Task: estimate the DFT-r2SCAN result for cubic antiperovskite trisodium oxybromide.
Answer: E_f -1.56 eV per atom

Task: estimate the r²SCAN+rVV10 result for orthorhombic Nd3TaO7 (space group #63).
Answer: E_f -3.64 eV per atom

Task: estimate the HSE06+D3 result for As4S3 (space group Pnma).
Answer: E_f -0.07 eV per atom

Q: What does DFT-r2SCAN give for orthorhombic Sc2CdN (space group #63)?
A: The E_f is -1.21 eV per atom.

Q: What does DFT-r2SCAN give for Sr4Zr3O10 (space group Fmm2)?
A: The E_f is -3.49 eV per atom.

Q: What does DFT-r2SCAN give for orthorhombic zinc orthovanadate (space group #64)?
A: The E_f is -2.15 eV per atom.

Task: estimate the r²SCAN+rVV10 result for monoclinic Na2Bi4O7 (space group #15).
Answer: E_f -1.43 eV per atom

Task: estimate the DFT-r2SCAN result for rhombohedral Li3Ti4O8 (space group #166).
Answer: E_f -2.93 eV per atom

Q: What does DFT-r2SCAN give for hexagonal Ta2Ni3Ga (space group #194)?
A: The E_f is -0.33 eV per atom.

Task: estimate the DFT-HSE06 result for orthorhombic Ca2InPN4 (space group #31).
Answer: E_f -0.72 eV per atom

Q: What does DFT-r2SCAN give for cubic MgPt2 (space group #227)?
A: The E_f is -0.58 eV per atom.

Task: estimate the r²SCAN+rVV10 result for hexagonal calcium hexaaluminate (space group #194).
Answer: E_f -3.37 eV per atom
When it is measured, the formation enthalpy is -10720 kJ/mol (298 K, alkali borate solution calorimetry at 1063 K).